PET-OMat-S+D3(BJ) (machine-learned potential) predicts that AlBN2 (P3m1) has a volume of 8.2 Å3/atom.
DFT-PBEsol gives SbSe2F (Amm2) a volume of 33.3 Å3/atom.
MACE-MPA-0 (machine-learned potential) gives Zn6MgO7 (R3m) a volume of 12.4 Å3/atom.
DFT-PBE gives SnHfS3O (Cm) a volume of 21.5 Å3/atom.
AM05 predicts that Al5InAs6 (P3m1) has a volume of 24.2 Å3/atom.
SevenNet-0 (machine-learned potential) gives VTi4N5 (Immm) a volume of 9.5 Å3/atom.
DFT-PBEsol gives Fe7Cr5Y (Imm2) (+1% isotropic strain within the (001) plane) a volume of 12.0 Å3/atom.
In experiments on Bi (R-3m), the volume is 35.38 Å³/atom (diffraction). AM05 predicts that Bi (P6_3/mmc) has a volume of 30.2 Å3/atom.
Stillinger-Weber (force field) predicts that CdHgS2 (P-4m2) (+1% uniaxial strain along [110]) has a volume of 25.1 Å3/atom.
Experimentally, TaO2 (I41/a) has a volume of 11.31 Å³/atom (diffraction). PET-OMat-S (machine-learned potential) predicts that rutile TaO2 has a volume of 12.0 Å3/atom.
DFT-PBE predicts that RhRu4 (I4/mmm) has a volume of 13.9 Å3/atom.
PET-OMat-S (machine-learned potential) predicts that ZrHfN (Cmmm) (+2% [010] uniaxial strain) has a volume of 16.0 Å3/atom.
In the lab, AlAs (F-43m) shows a volume of 22.67 Å³/atom (diffraction). CHGNet 0.3.0 (machine-learned potential) gives wurtzite AlAs a volume of 23.6 Å3/atom.
LAK gives InScN2 (R-3m) (+1% isotropic strain within the (0001) plane) a volume of 12.5 Å3/atom.
PBE+D3(BJ) gives Sn2LuKO6 (P4/mmm) a volume of 13.3 Å3/atom.
DFT-PBEsol gives Mg2Na4SeS3 (Amm2) a volume of 25.4 Å3/atom.
Experimentally, Ru (P63/mmc) at ambient pressure has a volume of 13.57 Å³/atom (diffraction). PET-MAD-S 1.6 (machine-learned potential) predicts that hcp Ru (P6_3/mmc) (under 8 GPa pressure) has a volume of 13.1 Å3/atom.
PW91 predicts that Sn4Cu3Au (P2/m) has a volume of 20.5 Å3/atom.
Experimentally, unstrained SiO2 (C2221) has a volume of 15.08 Å³/atom (diffraction). BKS (force field) gives orthorhombic tridymite (SiO2) (C222_1) (+1% isotropic strain within the (001) plane) a volume of 15.1 Å3/atom.
PBE+D3(BJ) predicts that W2S3Te (P3m1) (P3m1 order with 20% unlike pairs) has a volume of 18.8 Å3/atom.
DFT-r2SCAN predicts that IrInP (F-43m) has a volume of 18.6 Å3/atom.
PBE+D3(BJ) gives LuBiO3 (P3m1) a volume of 14.2 Å3/atom.
DFT-PBEsol gives YIn3Sc4N8 (Pm) (-1.6% isotropic strain within the (001) plane) a volume of 11.8 Å3/atom.
PET-MAD-S 1.6 (machine-learned potential) gives V2S5 (I4/mmm) a volume of 28.7 Å3/atom.
In experiments on CdS (F-43m), the volume is 24.81 Å³/atom (diffraction). CHGNet 0.3.0 (machine-learned potential) predicts that B1 CdS has a volume of 20.8 Å3/atom.
Experimentally, Ag5Ba (P6/mmm) has a volume of 22.42 Å³/atom (diffraction). PET-OMat-S (machine-learned potential) gives Ag5Ba (P6/mmm) a volume of 23.5 Å3/atom.
PBE+D4 gives Al2CuAg (Pmm2) (+4.5% [001] uniaxial strain) a volume of 15.0 Å3/atom.
MACE-MPA-0 (machine-learned potential) predicts that ZrSc2BaS4 (C2/m) (-0.75% isotropic strain within the (001) plane) has a volume of 22.1 Å3/atom.
MACE-MPA-0 (machine-learned potential) predicts that GaScBa2O4F2 (I4/mmm) has a volume of 14.2 Å3/atom.
MACE-MPA-0 (machine-learned potential) gives GdCo2Si2 (I4/mmm) a volume of 15.0 Å3/atom.
MACE-MPA-0 (machine-learned potential) gives SnCoAg2 (Fm-3m) a volume of 17.4 Å3/atom.
Experiment gives Cu5Gd (P6/mmm) a volume of 14.93 Å³/atom (diffraction). SevenNet-l3i5 (machine-learned potential) gives Cu5Gd (P6/mmm) a volume of 15.1 Å3/atom.